Cs4NaLi3Si2O8 (P1) by PBEsol => CBM effective mass 0.43 mₑ
(311)-oriented fcc magnesium surface, film thickness 8.1 Å by PBEsol => density of states N(E) averaged over approximately EF ± 0.2 eV 0.484 states/eV per atom
A15 V3As (Pm-3n) by rev-vdW-DF2 (remark: doubtful: it includes the strain energy of another functional's geometry) => E_form -0.43 eV atom⁻¹
(100)-oriented AuIn2 surface (P4/nmm), film thickness 5.3 Å by PBEsol (remark: doubtful: it includes the strain energy of another functional's geometry) => γ_surf 0.77 J/m²
(10-10)-oriented AuCuSn2 surface (P-3m1), film thickness 14.7 Å by PBE => workfunction 4.24 eV
BN (P-6m2) by PBE0@PBE => calculated band gap Eg 6.37 eV [expt.: optical gap 6.04 eV (deep-UV cryogenic micro-photoluminescence of the exciton)]
(11-20)-oriented GaBAsSb surface (R3m), film thickness 5.8 Å by PBEsol => mean nearest-neighbour (NN) spacing 2.195 Å, z_max − z_min of the slab's atomic positions 4.472 Å, minimum atomic pair distance r_min 2.014 Å
(11-20)-oriented AgAl surface (P-6m2), film thickness 7.4 Å by PBE => γ_surf 0.80 J/m²
(10-10)-oriented Li5Bi surface (R32), film thickness 7.6 Å by PBE => γ_surf 0.37 J/m²
SnCuO2 (Cm) by rev-vdW-DF2 => V/N 14.8 Å3/atom
CoCu5S8 (R-3m) by LDA (remark: doubtful: it includes the strain energy of another functional's geometry) => E_mix (ref. Co3S4 and Cu3S4, both Fd-3m) -29.55 meV atom⁻¹
InGaAl2N4 (Pm), neutral Al vacancy (site 2 of 2), 32-atom simulation cell by r²SCAN => mean outward NN displacement Δr around the defect 0.293 Å, largest host-atom relaxation distance 0.347 Å